Q: What does r²SCAN give for a (001)-oriented surface of Cu4Gd4Cs2S9 (C2/m)?
A: The surface energy σ is 0.4 J m-2.

Task: estimate the HSE result for ZnLaPO (R-3m).
Answer: a-axis lattice thermal conductivity at 300 K (BTE, HSE06) 10.00 W m⁻¹ K⁻¹, lattice thermal conductivity along the b axis at 300 K from the Boltzmann transport equation with HSE06 10.00 W m⁻¹ K⁻¹, HSE06 κ_ph(300 K) along the crystallographic c axis from the Peierls–Boltzmann equation 6.18 W m⁻¹ K⁻¹, phonon mean-free-path at a normalised accumulated thermal conductivity of 0.5 at 300 K (Peierls–Boltzmann equation, HSE06) 87.5 nm, average lattice thermal conductivity without isotope scattering at 300 K from the Boltzmann transport equation using HSE06 8.89 W m⁻¹ K⁻¹ and fraction of the scattering of heat-carrying phonons arising from four-phonon (4ph) processes in an HSE06 Boltzmann transport calculation at 300 K 5.0 %

Task: estimate the r²SCAN+rVV10 result for NaAlTe2 (I4/mcm).
Answer: a-axis lattice thermal conductivity at 300 K (r2SCAN, phonon BTE) 0.53 W m⁻¹ K⁻¹, r2SCAN lattice thermal conductivity κ_L in the b direction at 300 K from the phonon Boltzmann equation 0.53 W m⁻¹ K⁻¹, lattice contribution to the c-axis thermal conductivity at 300 K from Boltzmann transport theory at the r2SCAN level 1.98 W m⁻¹ K⁻¹, Λ at κ_cum/κ_L = 0.5 (r2SCAN phonon BTE, 300 K) 4.9 nm, directionally averaged lattice thermal conductivity κ_l at 300 K for a monoisotopic composition (Peierls–Boltzmann equation, r2SCAN) 1.01 W m⁻¹ K⁻¹ and four-phonon (4ph) share of scattering among the phonons responsible for heat transport at 300 K from the Peierls–Boltzmann equation in r2SCAN 32.6 %

Task: estimate the GGA-PBEsol result for Mg2Dy5 (I4/mmm).
Answer: shear modulus μ 21 GPa and Young's modulus (Y) 53 GPa

Q: What does Meep, on r²SCAN+U with the gap of HSE06 give for Ni4SrO8 (R-3m)?
A: The extinction ratio of the wire grid at 365 nm is 13.4 dB and the TM transmittance of the wire-grid polarizer at 365 nm is 77 %.

Q: What does Boltzmann equation in the hybrid HSE06 give for CuGeAsSe (Pmn21) (temperature: 300) (remark: without scattering by electrons)?
A: The directionally averaged HSE06 κ_L at 300 K is 8.29 W m⁻¹ K⁻¹, the LTC in the most thermally resistive direction at 300 K from the phonon Boltzmann equation at the HSE06 level is 7.02 W m⁻¹ K⁻¹ and the lattice thermal conductivity anisotropy ratio κ_max/κ_min at 300 K (BTE, HSE06) is 1.35.

Task: estimate the r²SCAN, for the best-conducting or the mean polarisation result for Sc3CaAsSe3 (Pm-3m).
Answer: lowest plasmon energy (best-conducting or mean polarization) 1.59 eV

Q: What does the static χ⁽²⁾, static, by perturbation theory give for TbAgRb2Cl6 (Fm-3m)?
A: The largest zero-frequency second-harmonic coefficient d for co-polarized fields is 0.00 pm/V and the powder average of the second-order non-linear coefficient d at zero frequency is 0.00 pm/V.

Q: What does r²SCAN with the gap of HSE06, with independent particles give for cubic scandium mononitride?
A: The optical constant k of the film at 248 nm is 1.05 and the 248 nm refractive index (RI) of the film is 2.64.

Q: What does r²SCAN+rVV10 give for ZnCd2Te2Se (Cmc21)?
A: The shear modulus μ is 17 GPa and the Young's modulus (Y) is 45 GPa.

Task: estimate the BSE on r²SCAN result for caesium metavanadate (CsVO3) (Pbcm) (element: O, site: O3).
Answer: BSE depth of the lowest-energy O K-edge XAS peak below the CBM 3.1 eV and oxygen K-edge XANES linear dichroic signal 5.48 Mb

Q: What does r²SCAN give for Rh3Fe13 (P4/mmm)?
A: The formation enthalpy is -0.1 eV atom⁻¹.

Task: estimate the HSE06 with independent particles, at long wavelengths result for AlGaN2 (P3m1).
Answer: long-wavelength birefringence in the independent-particle approximation with HSE06 bands 0.035 and zero-frequency refractive index n(0) from HSE06 bands in the IPA 2.08

Q: What does r²SCAN give for Y3Ni6Al2 (Im-3m)?
A: The cell volume per atom is 16 A^3/atom.
Measurements on it find a volume of 16.10 Å³/atom (diffraction).

Task: estimate the r²SCAN+rVV10 result for CuCeCsS3 (Cmcm).
Answer: formation enthalpy -1.6 eV atom⁻¹

Task: estimate the r²SCAN result for BeNb3C (Cmcm).
Answer: formation enthalpy -0.4 eV atom⁻¹